DFT results

With DFT-r2SCAN, we obtain for Pb15Zr16WO48 (P1) a largest atomic magnetic moment of 0.77 Bohr magnetons and a saturation magnetisation μ_0M_s of 0.02 T.
With DFT-r2SCAN, we obtain for ordered Hf0.125Zr0.875 (P-6m2) a compression modulus of 97 GPa.
With DFT-r2SCAN, we obtain for the (0001) surface of LaAgF4 (P-6) a surface energy σ of 0.60 J m-2.
With DFT-r2SCAN, we obtain for ordered Sc0.25Al0.75N (Cm) a formation enthalpy of -1.62 eV per atom.
Calculations on AlCo3Si5 (Imm2) with DFT-r2SCAN yield a formation enthalpy of -0.38 eV per atom.
Calculations on hafnium oxysulfide (P213) with DFT-HSE06 yield a calculated lowest direct bandgap of 4.78 eV and a calculated E_g^SOC of 3.88 eV.
Calculations on a neutral N vacancy in Ba2Fe2Ge2N (C2/m) (N-rich) with DFT-r2SCAN yield a formation energy of 2.28 eV.
With DFT-HSE06, we obtain for half-Heusler PdScSb a calculated energy gap of 0.47 eV. As measured, it has a band gap of 0.23 eV.
Calculations on Ru2CsS2 (I4/mmm) with r2SCAN+rVV10 yield an elongation ratio of the Wulff shape of 1, a Wulff shape flatness of 1.78, an area fraction of the dominant facet family in the Wulff shape of 37 %, an average surface energy of the equilibrium crystal shape of 0.768 J m-2, a formation energy at a particle size of 5 nm of -0.580 eV per atom and an equilibrium morphology sphericity of 0.89.
Calculations on CoLa2O4 (P42/ncm) with DFT-r2SCAN yield a density of 6.89 g/cc, an energy relative to competing phases of 28 meV/atom and an E_coh per atom of 6.37 eV per atom.
Calculations on V2Mg2SrO8 (I41cd) with DFT-r2SCAN yield a calculated energy gap of 3.99 eV.
With RPBE, we obtain for a Pd13B2(103) slab (P-1) a surface energy σ of 1.18 J m-2.
Calculations on Zn4CsP3 (P4/mmm) with DFT-r2SCAN yield a density of 4.72 g/cc, an energy relative to competing phases of -45 meV/atom and an E_coh per atom of 2.51 eV per atom.
With r2SCAN, against HSE06's band edges, we obtain for silicon-site manganese (Mn(Si)) in pyrochlore-type scandium disilicate an E_C − E_D of 4.93 eV, an acceptor energy level E_A measured from the top of the valence band of 3.98 eV, a deepest defect energy level (above the VBM or below the CBM, whichever is closer) of 1.69 eV, a photon energy ħω_max at the maximum of the defect emission band of 3.17 eV and a classical capture barrier height in the configuration coordinate diagram of 3.11 eV.
With the study of a defect (r2SCAN+rVV10, against HSE06's band edges, with one trapped carrier's self-interaction removed), we obtain for tellurium-site bismuth (Bi(Te)) in ordered CdTe0.25Se0.75 (Pmm2) an E_form (mid-gap Fermi level, growth conditions favoring the defect) of 1.01 eV.
Calculations on V12Zr12C17 (C2/m) (nonmagnetic calculation) with DFT-r2SCAN yield a formation enthalpy of -0.78 eV per atom.
Calculations on Te2SeO7 (Pmn21) with DFT-r2SCAN yield a formation enthalpy of -0.89 eV per atom.
Calculations on Bi4Y5Te (I4/m) with r2SCAN+rVV10 (remark: 100% if the elements aren't told apart) yield an area fraction of the dominant facet family in the Wulff shape of 67 %.
Calculations on InZnAgTe3 (C222) with r2SCAN+rVV10 yield a mean atomic volume of 31.6 Å³ per atom.
With r2SCAN+rVV10, we obtain for Ag2Ga2Te3Se (C2) a net magnetic moment μ of 0.00 μB per atom.
With DFT-r2SCAN, we obtain for an Al2Ga2La(116) slab (I4/mmm) a surface energy σ of 0.91 J m-2.
Calculations on the neutral carbon vacancy (V(C)) in Nb2HfUC4 (P2/m) (C-rich) with DFT-r2SCAN yield a formation energy of 1.48 eV.
Calculations on CuP (F-43m) with DFT-r2SCAN yield a mean atomic volume of 17.1 Å³ per atom.
With r2SCANh, we obtain for Sc15Bi16YO48 (R3) a mean atomic volume of 13.9 Å³ per atom.
Calculations on germanium-site gallium (Ga(Ge)) in barium tetragermanate (P321) with the study of a defect (r2SCAN, against HSE06's band edges, with one trapped carrier's self-interaction removed) yield a dopant defect formation energy with E_F at the centre of the gap of 0.75 eV.
With DFT-HSE06, we obtain for barium chromate (I41/a) a calculated energy gap of 4.06 eV. In experiments on BaCrO4 (Pnma), the band gap is 2.6 eV.
Calculations on Ti3Ir3Al2 (R3m) with DFT-r2SCAN yield a largest atomic magnetic moment of 1.42 Bohr magnetons, a saturation magnetisation μ_0M_s of 0.00 T and a min(E_non-FM) − E_FM of -8 meV per magnetic atom.
With DFT-r2SCAN, we obtain for an interstitial fluorine atom (F(i)) in NiCo14 (P42/mnm) (remark: with a doubt in its output) a binding energy for single-F insertion of -0.19 eV.
With DFT-r2SCAN, we obtain for CaWO4 (I41/a) a formation enthalpy of -2.88 eV per atom. In the lab, it shows a formation enthalpy of -387 kcal/mol (298 K).
With DFT-r2SCAN, we obtain for NbMo2B4 (Immm) a formation enthalpy of -0.62 eV per atom.
Calculations on OsSbS (P21/c) with G0W0 with spin-orbit coupling yield a calculated energy gap of 1.53 eV. As measured, it has a band gap of 1.2 eV (thermal gap, from data above 700 K, resistivity vs temperature).
With a calculation of effective masses (r2SCAN on HSE06's structure, without spin-orbit coupling), we obtain for Zn2InPN4 (Pc) an electron DOS mass of 0.27 m₀, a valence-band DOS effective mass of 1.19 m₀, a mean hole effective mass m_h* of 1.14 m₀, a minimum CB to CB+1 separation ΔE_min around the CBM of 2.26 eV, a lightest principal electron mass of 0.27 m₀ and a heaviest principal electron mass of 0.28 m₀.